rhombohedral InAl3AsSb3 (space group R3m, no. 160)
functional: PBEsol
remark: without LO-TO splitting
highest phonon wavenumber at q = 0 (without LO–TO splitting): 329 cm-1

monoclinic TlSiTe3 (space group C2/m, no. 12)
functional: LDA
remark: without LO-TO splitting
highest phonon wavenumber at q = 0 (without LO–TO splitting): 456 cm-1

orthorhombic cesium cadmium tin silicide Cs4Cd2SnSi (space group Amm2, no. 38)
functional: LDA
remark: without LO-TO splitting
highest phonon wavenumber at q = 0 (without LO–TO splitting): 297 cm-1

LaLuO3 (space group Pnma)
functional: SG4
remark: without LO-TO splitting
highest phonon wavenumber at q = 0 (without LO–TO splitting): 624 cm-1

Co3Si (space group Fm-3m)
functional: HISS
remark: without LO-TO splitting
highest phonon wavenumber at q = 0 (without LO–TO splitting): 317 cm-1

tetragonal Ca-Pt-Zn-Al compound CaPtZnAl2 (space group I4mm, no. 107)
functional: SevenNet-l3i5 (machine-learned potential)
remark: without LO-TO splitting
highest phonon wavenumber at q = 0 (without LO–TO splitting): 297 cm-1

Pt2SSe (space group P-4m2)
functional: r2SCAN
remark: without LO-TO splitting
highest phonon wavenumber at q = 0 (without LO–TO splitting): 426 cm-1

orthorhombic MgSi2O5 (space group Cmcm, no. 63)
functional: rigid-ion Morse (force field)
remark: doubtful: it relaxed to a cell whose proportions differ from the given one's by over 8%; without LO-TO splitting
highest phonon wavenumber at q = 0 (without LO–TO splitting): 924 cm-1

tetragonal magnesium sulfide (space group P4_2/mnm, no. 136), -2% equibiaxial strain in (110)
functional: PBEsol
remark: without LO-TO splitting
highest phonon wavenumber at q = 0 (without LO–TO splitting): 382 cm-1
measured: unstrained MgS (Fm-3m): highest zone-centre phonon = 240 cm⁻¹ (infrared spectroscopy)

trigonal Sn3Se4Te2 (space group P-3m1, no. 164)
functional: rVV10
remark: without LO-TO splitting
highest phonon wavenumber at q = 0 (without LO–TO splitting): 205 cm-1

monoclinic ordered Ga0.5Al0.5P (space group P2_1/m, no. 11)
functional: PBEsol
remark: without LO-TO splitting
highest phonon wavenumber at q = 0 (without LO–TO splitting): 457 cm-1

CdZn4Te5 (space group P3m1)
functional: Stillinger-Weber (force field)
remark: without LO-TO splitting
highest phonon wavenumber at q = 0 (without LO–TO splitting): 276 cm-1

rhombohedral ZnAlAsS (space group R3m, no. 160)
functional: PET-MAD-S 1.6 (machine-learned potential)
remark: without LO-TO splitting
highest phonon wavenumber at q = 0 (without LO–TO splitting): 403 cm-1

cubic rubidium ruthenium bromide Rb2RuBr6 (space group Fm-3m, no. 225)
functional: PBEsol
remark: without LO-TO splitting
highest phonon wavenumber at q = 0 (without LO–TO splitting): 244 cm-1

tetragonal lead cadmium tin telluride Pb2CdSnTe4 (space group P4mm, no. 99)
functional: LDA
remark: without LO-TO splitting
highest phonon wavenumber at q = 0 (without LO–TO splitting): 118 cm-1

Cd2Hg4STe5 (space group P3m1), +0.5% uniaxial strain along [1-100]
functional: SOGGA
remark: without LO-TO splitting
highest phonon wavenumber at q = 0 (without LO–TO splitting): 264 cm-1